PBEsol predicts that La<sub>3</sub>LuZr<sub>4</sub>O<sub>14</sub> (R-3m, No. 166) (remark: doubtful: the cell and its end members may not have kept one structure) has an energy of mixing from La2Zr2O7 and Lu2Zr2O7 in the Fd-3m structure of 3.263 meV/atom.
r2SCAN predicts that a (110)-oriented surface of PtNi<sub>4</sub>Al<sub>5</sub> (P4/mmm, No. 123) (6.1 Å film) has a density of states within about 0.2 eV of the Fermi level of 0.460 states/eV per atom.
PET-MAD-S 1.6 (machine-learned potential) gives Ga<sub>6</sub>As<sub>5</sub>N (P31m, No. 157) a volume of 20 Å³/atom.
rev-vdW-DF2 gives a (010)-oriented surface of ordered Hf<sub>0.5</sub>Zr<sub>0.5</sub>O<sub>2</sub> (Pc, No. 7) (5.2 Å film) (remark: doubtful: it includes the strain energy of another functional's geometry) a surface energy of 1.4 J/m2.
optB88-vdW predicts that the (001) surface of W2Mo (I4/mmm) (14.2 Å film) has a density of states within about 0.2 eV of the Fermi level of 0.838 states/eV per atom.
PBEsol gives a thin film exposing the (001) face of CrB (about 7 Å thick, with V for the outermost Cr) a work function of 4.1 eV.
PBE predicts that NiRu<sub>2</sub>Al<sub>3</sub> (P-3m1, No. 164) has a volume of 13 Å³/atom.
PBEsol predicts that Pb<sub>2</sub>SnSe<sub>3</sub> (I4/mmm, No. 139) has a formation energy of -0.5 eV/atom.
LDA gives Sb substituting for As (site 3 of 5) in Zr4As5P3 (Pm) (10% Sb) a lattice constant a of 6.657 Å, a lattice constant b of 3.606 Å, a lattice constant c of 8.932 Å, a mean distance from the doped site to its 8 nearest neighbours of 2.777 Å and a change in volume per atom of 1.888 %.
PBEsol gives a neutral missing Cd atom in ordered Cd<sub>0.5</sub>Zn<sub>0.5</sub>S<sub>0.5</sub>Se<sub>0.5</sub> (R3m, No. 160) (28-atom cell) (remark: doubtful: the moment doesn't fit the electron count, so bands are partly filled on this k-mesh) a net spin moment of the cell of 0.587 μB and a largest spin moment on one atom of 0.099 μB.
PBE gives a neutral missing I atom in Ca<sub>3</sub>PI<sub>3</sub> (Pm-3m, No. 221) (28-atom cell, from the pure elements) a formation energy of 3.3 eV.
PET-OMat-S (machine-learned potential) predicts that CoPd (R-3m, No. 166) has a formation energy of 0.1 eV/atom.
r2SCAN gives a (100)-oriented surface of LaFeSi (P4/nmm, No. 129) (4.0 Å film) (remark: doubtful) a work function of 2.9 eV. When LaFeSi (P4/nmm) is measured, the work function is 3.2 eV (powder).
PBE gives a (100)-oriented surface of ordered Zr<sub>0.5</sub>Ti<sub>0.5</sub>Ge<sub>0.5</sub>Si<sub>1.5</sub> (C2, No. 5) (8.7 Å film) a work function of 4.0 eV.
PBEsol predicts that the (10-10) surface of WMoSi2 (P-3m1) (10.7 Å film) has a work function of 4.7 eV.
LDA predicts that a (010)-oriented surface of monoclinic Ga<sub>2</sub>S<sub>3</sub> (12.6 Å film) has a calculated band gap of 1.9 eV. Experiment gives bulk Ga2S3 (Cc) a band gap of 3.4 eV.
PW91 gives a (10-10)-oriented surface of Sn<sub>3</sub>SeTe<sub>2</sub> (P-3m1, No. 164) (15.1 Å film) (remark: doubtful: it includes the strain energy of another functional's geometry) a surface energy of 0.3 J/m2.
PET-OMAD-S+D3(BJ) (machine-learned potential) gives epsilon-GaTe (P-6m2) a volume of 28 Å³/atom. Measurements on GaTe (C2/m) find a volume of 29.94 Å³/atom (diffraction).
r2SCAN+D3(BJ) gives Bi substituting for Se in K2Se (I4/mmm) (under +1.5% of biaxial strain in the (001) plane, 1 in 8) (remark: doubtful: it includes the strain energy of another functional's geometry) a substitution energy of 3.4 eV.
r2SCAN gives Sb on the Ge site (next to 1 Ge and 3 Si) in ordered Ge<sub>0.75</sub>Si<sub>0.25</sub> (R3m, No. 160) (1 in 21) (remark: doubtful) a substitution energy of 1.1 eV.
PBE gives RuNiCu<sub>2</sub>Al<sub>4</sub> (Cmmm, No. 65) a density of states within about 0.4 eV of the Fermi level of 0.390 states/eV per atom, a shear modulus (Hill average) of 67.35 GPa and a Young's modulus (Hill average) of 176.0 GPa.
PBE gives a (11-20)-oriented surface of MgPb (R-3m, No. 166) (8.9 Å film) a mean distance to the nearest neighbour of 3.114 Å, a distance between the film's outermost nuclei of 7.006 Å and a shortest distance between two atoms of 3.063 Å.
PBE predicts that NiCu5 (C2/m) has a lattice constant a of 8.016 Å, a lattice constant b of 3.616 Å, a lattice constant c of 5.085 Å, a density of 8.918 g/cm³, a mean distance to the nearest neighbour of 2.531 Å and a β of the conventional cell of 108.0 °.
AM05 gives alpha-SrSi<sub>2</sub> a calculated band gap of 0.0 eV. Experimentally, it has a band gap of 0.04 eV (infrared optical conductivity).
PBE predicts that a (100)-oriented surface of rutile-type WO<sub>2</sub> (10.0 Å film) has a work function of 5.9 eV. As measured, WO2 (P21/c) has a work function of 4.95 eV.
r2SCAN gives a neutral missing Si atom (next to 3 Mo, 2 Nb and 9 Si) in Nb<sub>2</sub>MoSi<sub>6</sub> (C222, No. 21) (36-atom cell) a density of states within about 0.4 eV of the Fermi level of 0.331 states/eV per atom.
SevenNet-l3i5 (machine-learned potential) predicts that N on the C site (next to 1 Hf and 3 Si) in HfSiC<sub>2</sub> (R3m, No. 160) (1 in 14) has a substitution energy of -1.7 eV.
PBEsol predicts that MnPt<sub>2</sub>Ni<sub>9</sub> (P2/m, No. 10) has a density of states within about 0.4 eV of the Fermi level of 1.373 states/eV per atom, a spin polarisation near the Fermi level of -33.84 % and a largest spin moment on one atom of 3.081 μB.
PBE predicts that the (110) surface of PbGe (F-43m) (9.1 Å film) has a surface energy of 0.5 J/m2.
r2SCAN predicts that a neutral Al interstitial in In2AlSb3 (P3m1) (24-atom cell, from the pure elements) has a formation energy of 2.2 eV.
HSE06 gives rock-salt BaO (Fm-3m) a calculated band gap of 3.4 eV. In experiments on it, the band gap is 3.8 eV.
HSEsol predicts that a thin film exposing the (11-20) face of InGaNAs (about 7 Å thick (on the ordered crystal's own axes), with Sb for the outermost As) has a calculated band gap of 0.4 eV.